Task: estimate the GGA-PBEsol result for Cs2CdCl3I (space group No. 107) (remark: without LO-TO splitting).
Answer: highest zone-center phonon 216 cm⁻¹

Task: estimate the PET-OMat-S (machine-learned potential) result for RuSi2Al6 (space group No. 189).
Answer: shear modulus (Hill average) 28.51 GPa, Young's modulus (Hill average) 77.84 GPa, elastic constant C11 160.9 GPa, elastic constant C12 84.59 GPa, elastic constant C13 67.04 GPa and elastic constant C33 121.6 GPa

Task: estimate the r2SCAN+rVV10 result for Ba3Hf2TiO9 (space group No. 164).
Answer: formation energy -3.65 eV per atom

Q: What does r2SCAN+rVV10 give for NaAlHfO4 (space group No. 82) (remark: doubtful: it includes the strain energy of another functional's geometry)?
A: The formation energy is -3.14 eV per atom.

Task: estimate the HSE06+D3(BJ) result for C6H4ClNO2 (space group No. 1) (at 2 GPa) (remark: without LO-TO splitting).
Answer: highest zone-center phonon 3264 cm⁻¹

Task: estimate the optB86b-vdW result for Y6AgAu3In2 (space group No. 107) (remark: doubtful: it includes the strain energy of another functional's geometry).
Answer: formation energy -0.69 eV per atom

Task: estimate the GGA-PBEsol result for YNbO4 (space group No. 216).
Answer: lowest optical phonon at the zone centre (negative if imaginary) 48.24 cm⁻¹, mean electronic relative permittivity 2.345, long-wavelength refractive index (mean over directions) 1.531 and birefringence (extraordinary less ordinary index) 0.000

Q: What does MS0 give for Ba4Hg2BiAsSb2 (space group No. 6) (remark: doubtful: it includes the strain energy of another functional's geometry)?
A: The formation energy is -0.91 eV per atom.

Q: What does GGA-PBEsol give for Ta6Mn4CoPd (space group No. 139)?
A: The lowest optical phonon at the zone centre (negative if imaginary) is 64.39 cm⁻¹.

Task: estimate the GGA-PBEsol result for Rb2Se (space group No. 43) (on the lattice of Cs2Se).
Answer: computed band gap 1.47 eV

Q: What does GGA-PBEsol give for Sr2ScPO6 (space group No. 225)?
A: The electron effective mass is 0.96 electron masses.

Task: estimate the GGA-PBEsol result for Sr2AgCuS4 (space group No. 12) (remark: without LO-TO splitting).
Answer: highest zone-center phonon 328 cm⁻¹

Task: estimate the HISS result for Zr2W2C3 (space group R-3m).
Answer: density of states within about 0.2 eV of the Fermi level 0.226 states/eV per atom

Q: What does GGA-PBEsol give for AgGaSe2 (space group P-4m2) (+1.6% uniaxial strain along [110]) (remark: without LO-TO splitting)?
A: The highest zone-center phonon is 257 cm⁻¹.
As measured, unstrained AgGaSe2 (I-42d) has a highest zone-centre phonon of 254.8 cm⁻¹ (Raman scattering).

Task: estimate the r2SCAN+SOC result for Ti3Co2Ir3 (space group No. 189) (-2.4% uniaxial strain along [0001]).
Answer: density of states within about 0.2 eV of the Fermi level 0.946 states/eV per atom, energy relative to the unstrained cell 6.485 meV/atom and uniaxial stress, positive in tension -6.253 GPa

Q: What does DFT-LDA give for rhombohedral BiAlO3 (remark: doubtful: it includes the strain energy of another functional's geometry)?
A: The formation energy is -2.45 eV per atom.

Q: What does r²SCAN give for ZrTaSi (space group Imma)?
A: The volume is 17.8 Å³ per atom.

Task: estimate the GGA-PBEsol result for FrCs3Pt2H4 (space group No. 38).
Answer: formation energy -0.29 eV per atom

Q: What does HSE06+BSE give for Y2O2Se (space group No. 164) (+3.6% biaxial strain in the (0001) plane, other dimensions held)?
A: The refractive index at 589 nm with excitons is 2.344.

Task: estimate the GGA-PBEsol result for AuZn5 (space group No. 189).
Answer: bulk modulus 114 GPa

Task: estimate the r²SCAN result for antiperovskite Mg3NBi (at 15 GPa) (remark: without LO-TO splitting).
Answer: highest zone-center phonon 566 cm⁻¹

Q: What does PET-MAD-S 1.6 (machine-learned potential) give for In3AlNSb3 (space group No. 38)?
A: The lowest optical phonon at the zone centre (negative if imaginary) is 34.58 cm⁻¹.

Q: What does PET-MAD-S 1.6 (machine-learned potential) give for KHg2AlS4 (space group No. 23)?
A: The bulk modulus is 26 GPa.

Task: estimate the HSE result for YInSe2 (space group No. 160).
Answer: formation energy -1.46 eV per atom